Calculated properties

Ti₂IrAl (F4̄3m); r²SCAN; titanium 3d occupation number per atom: 2.9; mean energy of the filled titanium 3d states measured from the Fermi level: -1.74 eV; iridium 5d occupation number per atom: 8.0; mean energy of the filled iridium 5d states measured from the Fermi level: -3.29 eV; aluminum 3p occupation number per atom: 2.6; mean energy of the filled aluminum 3p states measured from the Fermi level: -3.11 eV
Nd3CuSiS7 (P63); r²SCAN; ΔE(VB1–VB2): 0.00 eV
LaY₂Zr (R3m); r²SCAN; real part ε1 of the complex permittivity for 633 nm light: -6.5; imaginary part of the dielectric constant at a wavelength of 633 nm: 23
AgAuSb₄ (P2/m); r2SCAN+rVV10; Ag 4d PDOS at EF (states/eV/Ag atom): 0.066; Au 5d PDOS at EF (states/eV/Au atom): 0.094; Sb 5s PDOS at EF (states/eV/Sb atom): 0.049; Sb 5p PDOS at EF (states/eV/Sb atom): 0.46
La₃Pd₁₂Ga (P4/mmm); r²SCAN; real part ε1 of the complex permittivity for 633 nm light: 12; imaginary part of the dielectric constant at a wavelength of 633 nm: 20
Y₂Pt₅Cu₂Zn (P4/mbm); r²SCAN; zinc 3d occupation number per atom: 10; mean energy of the filled zinc 3d states measured from the Fermi level: -7.11 eV
CuTc₂O₈ (P1̄); r2SCAN+rVV10 shifted to the HSE06 gap; direct absorption onset at α = 1 μm⁻¹: 3.78 eV; calculated absorption onset relative to the band gap: 0.05 eV; direct absorption onset at α = 10 μm⁻¹: 4.20 eV; direct contribution to the absorption coefficient at 589 nm: 0.00 per μm; ideal solar cell efficiency for a 0.5 μm thick absorber with direct absorption only: 0.2 %
Ca₅Pd₄ (C2/m); r²SCAN; plasma frequency ωp: 3.31 eV; root-mean-square Fermi velocity: 5.41 ×10⁵ m/s; ρ0 × λ: 25.9 ×10⁻¹⁶ Ω m²; ħω_p,min: 3.05 eV; Drude plasma energy (maximum over directions): 3.74 eV; resistivity–mean free path product along the best axis: 20.2 ×10⁻¹⁶ Ω m²
tetragonal thallium indium diselenide; r2SCAN+rVV10 shifted to the HSE06 gap; n(0): 2.93; clamped-ion dielectric permittivity ε(∞): 8.58; real refractive index (589 nm): 3.39; long-wavelength birefringence: 0.115; birefringence at a wavelength of 589 nm: 0.005; direct absorption onset at α = 1 μm⁻¹: 2.26 eV; vs observed: refractive index = 3.26 (at 1150 nm, along c, Sellmeier fit to earlier ellipsometry data)
Ca₂Pd₃ZnSn₄ (P4̄m2); r²SCAN; atomic volume: 22.3 Å3/atom
La2MgPt4Sn3 (P-4m2); r²SCAN; Pt–Sn nearest-neighbor distance: 2.60 Å; Mg–Pt nearest-neighbor distance: 2.67 Å; La–Sn nearest-neighbor distance: 3.46 Å
Ba₃Bi₂O₈ (R3̄m); r²SCAN; K0: 67 GPa
Ca₈AgGa₂ (C2/m); r²SCAN (remark: metallic, and in good metals electrons carry most of the heat); B/G: 1.68; longitudinal wave speed cL: 4.15 km s⁻¹; vt: 2.39 km s⁻¹; mean acoustic wave velocity: 2.65 km s⁻¹; Debye temperature θD: 250 K; minimum phonon thermal conductivity: 0.50 W m-1 K-1
Pd₂Pt₃In₂ (C2/m); r²SCAN; average QTAIM charge of Pd: -0.24 e; average QTAIM charge of Pt: -0.46 e; average QTAIM charge of In: 0.92 e
Cs₄La₃YS₈ (R3̄m); r2SCAN+rVV10; Y–S nearest-neighbor distance: 2.80 Å; La–S nearest-neighbor distance: 2.89 Å; Cs–S nearest-neighbor distance: 3.49 Å
KAg₃Se₂ (C2/m); r²SCAN; average Bader volume of K: 22.4 Å³; average Bader volume of Ag: 19.8 Å³; average Bader volume of Se: 31.7 Å³